Computed values

formula & symmetry & functional & result & measured \\
\hline
LiNbO3-type FeInO$_3$ & - & r²SCAN+U & cell volume per atom 11 Å³ per atom & FeInO3 (P63/mmc): volume = 11.67 Å³/atom (296 K, diffraction) \\
monoclinic CuNi$_2$TeO$_6$ & C2/m, monoclinic & r²SCAN & formation energy per atom -1.0 eV/atom & - \\
tetragonal Co$_2$OsPd$_2$ & P4/mmm, tetragonal & r²SCAN & cell volume per atom 13 Å³ per atom & - \\
cubic YPtSb & F$\bar{4}$3m, cubic & HSE06 & computed band gap E$_g$ 0.9 eV & band gap = 0.16 eV (high-temperature resistivity) \\
hexagonal ZrAgZn & P6$_3$/mmc, hexagonal & PBEsol & formation energy per atom -0.2 eV/atom & - \\
orthorhombic CsKP$_3$ & Fmmm, orthorhombic & LAK & cell volume per atom 33 Å³ per atom & - \\
trigonal Ac$_4$Mn & P$\bar{3}$m1, trigonal & r²SCAN & mass per unit volume 7.70 g/cm^3; cohesive energy 3.33 eV/atom; density of states at the Fermi level 0.863 per eV per atom & - \\
trigonal TlPd$_2$Se$_3$ & P$\bar{3}$m1, trigonal & a Pourbaix diagram (r²SCAN, with tabulated energies of ions and oxides) & atomic fraction lost to dissolution or gas evolution at pH 1 and 0.8 V (excluding O and H) 67 %; V(O-containing solid products)/V(parent) at pH 1, E = 0.8 V 0.4; energy above the Pourbaix hull at pH = 1 and E = 0.8 V 0.18 eV/atom & - \\